DFT results

Crystal  Symmetry  System  Theory  Remark  Calculated band-gap energy [eV]  measured
monoclinic In$_2$Ga$_4$Te$_5$Se  Cm  -  rev-vdW-DF2  -  0.5  -
C4F12O5Sb2  C2/c  -  DD-PBE0  -  9.5  -
Ba3CaS4  I4/mmm  -  evGW@r2SCAN  -  4.0  -
Sr2LuFeO6  Fm-3m  -  r2SCAN meta-GGA  -  0.7  -
monoclinic BaZrGeO$_5$  C2/c  -  HLE17  -  4.2  -
In2AlGa3Se6  P-1  P-1 order with 40% unlike pairs  HSE06+D3(BJ)  -  1.6  -
rhombohedral La$_2$OSeF$_2$  R$\bar{3}$m  pressurized to 8 GPa  GGA-PBEsol  -  2.8  -
orthorhombic Sc$_3$Mn$_2$PtGe$_3$  Amm2  ferromagnetic configuration  vdW-DF2  -  0.0  -
tetragonal Ca$_2$AgCuS$_2$F$_2$  P$\bar{4}$m2  -  optB88-vdW  -  1.4  -
tetragonal CaTi$_2$In$_4$  I4/mmm  -  optB86b-vdW+SOC  -  0.0  -
hexagonal CaHgSn  P6$_3$/mmc  -  HSE06 hybrid DFT  doubtful: it relaxed to a cell whose proportions differ from the given one's by over 8%  0.0  -
monoclinic GaAl$_4$BP$_6$  Cm  uniaxial strain ∥ [010]: +1%  r2SCAN meta-GGA  -  1.3  -
hexagonal Y$_3$Zn$_2$In$_3$  P$\bar{6}$2m  -  HISS  doubtful: it relaxed to a cell whose proportions differ from the given one's by over 8%  0.0  -
trigonal RbCrVCl$_6$  P312  -  HSE06 hybrid DFT  -  1.7  -
triclinic AsF$_4$  P1  -  vdW-DF-C09  -  4.7  -
orthorhombic MgCd$_4$Zn$_2$Te$_7$  Imm2  uniaxial strain ∥ [100]: +1%  HSE06 hybrid DFT  -  1.8  -
orthorhombic TiRh$_5$  Cmmm  -  DFT-LDA  -  0.0  -
cubic Ta$_7$Ni  Im$\bar{3}$m  -  DFT-LDA  -  0.0  -
tetragonal Lu$_5$Se$_4$P  I4/mmm  -  HSE06 hybrid DFT  -  0.0  -
LuCoGa5  P4/mmm  +0.8% uniaxial strain along [110]  r2SCAN meta-GGA  -  0.0  unstrained LuCoGa5 (P4/mmm): band gap 0 eV (a metal, no gap)
orthorhombic Cr$_3$C$_2$  Pnma  pressurized to 1.5 GPa  r2SCAN meta-GGA  -  0.0  Cr3C2 (Pnma) at ambient pressure: band gap 0 eV (metallic, no gap)
3R-WS$_2$  R3m  +1.5% shear, axes [1$\bar{1}$00] and [11$\bar{2}$0]  r2SCAN meta-GGA  -  1.3  unstrained WS2 (3R, R3m): optical gap 2.07 eV
chalcopyrite ZnGeAs2  I-42d  +0.8% uniaxial strain along [100]  TM  -  0.4  unstrained ZnGeAs2 (I-42d): band gap 1.15 eV
MgNbRh2  Fm-3m  on the lattice of MgNbFe2  MN15-L  -  0.0  -